Computed values

r2SCAN run on PdAu2Zn2 (R-3m, no. 166) finished: formation energy = -0.3 eV/atom
r2SCAN run on BiGaF6 (R-3) finished: hole mass (harmonic mean over directions) = 2.206 m_e, shear modulus (Hill average) = 20.64 GPa, Young's modulus (Hill average) = 46.14 GPa, elastic constant C11 = 41.13 GPa, elastic constant C12 = -7.16 GPa
r2SCAN run on Ga2AlSb3 (I-4m2), +3.6% uniaxial strain along [100], other dimensions held finished: mean distance to the nearest neighbour = 2.680 Å, shortest distance from Sb to its first shell of neighbours = 2.674 Å, longest distance from Sb to its first shell of neighbours = 2.717 Å
PBEsol run on Be2Hg4TeSe5 (Cm), -4.5% biaxial strain in the (001) plane (remark: without LO-TO splitting) finished: highest zone-center phonon = 542 cm-1
PBEsol run on Na3Ir3SeS5 (Cm, no. 8) (remark: doubtful) finished: hole mass (harmonic mean over directions) = 0.915 m_e
GFN1-xTB (tight binding) run on ordered Sn0.6Ge0.4 (Imm2, no. 44), under 1 GPa pressure finished: volume = 29 Å³/atom
HSE06 run on orthorhombic LaYO3 (Pnma), at 6 GPa finished: computed band gap = 6.4 eV
r²SCAN+D3(BJ) run on PtSSe (C2/m, no. 12) finished: lattice constant a = 11.48 Å, lattice constant b = 3.601 Å, lattice constant c = 6.245 Å, density = 7.980 g/cm³, mean distance to the nearest neighbour = 2.423 Å, β of the conventional cell = 99.30 °
mBEEF run on Ca2ScRuO6 (Fm-3m, no. 225) (remark: not the ground state) finished: magnetic moment = 0.3 μB/atom
MACE-MPA-0+D3(BJ) (machine-learned potential) run on CaAl2S4 (I422) finished: elastic constant C44 = 31.55 GPa, Poisson's ratio (Hill average) = 0.254, longitudinal speed of sound in a polycrystal = 5.759 km/s, transverse speed of sound in a polycrystal = 3.308 km/s, elastic Debye temperature = 396.1 K
PET-OMAD-S (machine-learned potential) run on LuO2 (P-1, no. 2) finished: lowest optical phonon at the zone centre (negative if imaginary) = 49.33 cm⁻¹
rigid-ion Morse (force field) run on TiSiO4 (I-4m2) finished: shear modulus (Hill average) = 89.11 GPa, Young's modulus (Hill average) = 236.1 GPa, elastic constant C11 = 341.0 GPa, elastic constant C12 = 209.0 GPa, elastic constant C13 = 183.8 GPa, elastic constant C33 = 239.5 GPa
M06-SX run on ordered ZnAl0.5Ga1.5O4 (R-3m, no. 166) finished: computed band gap = 5.2 eV
HSE12 run on Hf2CuAl (Pmmm) finished: density of states within about 0.2 eV of the Fermi level = 0.464 states/eV per atom, mean Fermi velocity = 5.531 10⁵ m/s
PBEsol run on ZnS (P3m1, no. 156), (0001) biaxial strain, ε = +0.8% finished: static dielectric constant = 9 [measured: unstrained ZnS (phase not stated): static permittivity = 8]
LDA run on PNO (P32) finished: formation energy = -1.4 eV/atom [measured: PNO (alloy, I-42d): formation enthalpy = -371.7 kJ/mol (298 K, high-temperature solution calorimetry in sodium molybdate melt)]
r2SCAN run on VNi (Cmmm, no. 65) finished: volume = 12 Å³/atom
r²SCAN+rVV10+SOC run on CuIn4AlTe8 (P-42m, no. 111) finished: computed band gap = 0.5 eV
r2SCAN run on Ta2NbRu (Fm-3m) finished: electron-phonon coupling constant λ = 0.297, electrons' mean free path at 300 K = 10.38 nm
r2SCAN run on TiNb2C2 (R-3m, no. 166) finished: density = 6.830 g/cm³, mean distance to the nearest neighbour = 2.170 Å, lattice constant a = 3.126 Å, lattice constant c = 22.22 Å, mean distance from the Ti site to its 6 nearest neighbours = 2.208 Å
MACE-MPA-0 (machine-learned potential) run on MnGeAl (P4/nmm, no. 129), at the lattice parameters of MnCoAl finished: lowest optical phonon at the zone centre (negative if imaginary) = 131.1 cm⁻¹
rSCAN run on TaRhCo (P63/mmc, no. 194), (0001) biaxial strain, ε = +3% finished: density of states within about 0.2 eV of the Fermi level = 0.971 states/eV per atom, energy relative to the unstrained cell = 40.01 meV/atom, mean in-plane stress, positive in tension = 14.95 GPa
r2SCAN run on TaVMoRu (P4mm, no. 99), (100) biaxial strain, ε_∥ = +1.5%, ε_⊥ = 0 finished: density of states within about 0.2 eV of the Fermi level = 0.387 states/eV per atom, mean Fermi velocity = 3.809 10⁵ m/s, energy relative to the unstrained cell = 12.46 meV/atom, mean in-plane stress, positive in tension = 8.490 GPa
PBEsol run on NaLuRuH6 (F-43m) finished: static dielectric constant = 13
EAM (force field) run on TaPt5 (Cmmm, no. 65), under 8 GPa pressure finished: volume = 15 Å³/atom
PBEsol+SOC run on rock-salt GaTe finished: computed band gap = 0.0 eV [measured: GaTe (C2/m): band gap = 1.79 eV (roughly, extrapolated from 10 K, by photoreflectance, on a single crystal)]
PBEsol run on SrP3 (C2/m, no. 12) finished: volume = 22 Å³/atom
PBEsol run on CoAl2 (I4/mmm, no. 139) finished: bulk modulus = 152 GPa
PBEsol+D3(BJ) run on HInS2 (R3m, no. 160) finished: computed band gap = 1.9 eV
PET-OMat-S (machine-learned potential) run on CrMn2Ni (P4/mmm), +1.5% uniaxial strain along [100], other dimensions held finished: energy relative to the unstrained cell = 1.004 meV/atom, uniaxial stress, positive in tension = 1.855 GPa
r2SCAN run on Al3BN2P2 (P-4m2, no. 115), under 4 GPa pressure finished: lattice constant a = 3.295 Å, lattice constant c = 9.241 Å, density = 3.008 g/cm³, mean distance to the nearest neighbour = 1.940 Å, shortest distance from N to its first shell of neighbours = 1.913 Å, longest distance from N to its first shell of neighbours = 1.929 Å
GLLB-SC run on BeCdGe2As4 (I-4, no. 82) (remark: doubtful) finished: electron effective mass = 0.21 m_e